In experiments on bulk In1 Nb3 (Pm-3n), the band gap is 0 eV (a metal, no gap). Calculations on the (110) surface of In1 Nb3 (P4/mmm, #123) (4.8 Å film) with HSE06 yield a calculated E_g of 0.0 eV. Calculations on the (010) surface of Ag2 Cd1 S3 Se1 Si1 (Cm, #8) (3.9 Å film) with MS0 (remark: doubtful: it includes the strain energy of another functional's geometry) yield a surface formation energy of 0.4 J/m2. With PBEsol, we obtain for Cd1 Ge1 Yb1 (P31m, #157) a unit cell dimension a of 7.168 Å and a c of 4.345 Å. Calculations on Se substituting for O (next to 1 Ag and 3 Ga) in Ag2InGaO4 (P-3m1) (1 in 16) with HSE06 yield a calculated widest gap in the density of states around E_F of 1.726 eV and a calculated energy gap between occupied and unoccupied states of 1.726 eV.